How well do first-principles methods describe Ca4Au10In3 (Cmce)?

### Volume
| source | value | notes |
|---|---|---|
| r2SCAN meta-GGA | 20.94 Å³/atom | calculated |
| experiment | 20.62 Å³/atom | 273 K, diffraction |